Simulation summary

[hybrid DFT (HSE06)] tetragonal InAlP2 (I-42d, tetragonal), (001)-plane biaxial strain: +1.5%: theoretical minimum vertical band gap = 2.177 eV, energy relative to the unstrained structure = 3.628 meV atom⁻¹, mean in-plane stress (negative in compression) = 1.670 GPa; vs measured: Al0.5In0.5P (alloy, F-43m): smallest direct gap = 2.69 eV (film, 5 K)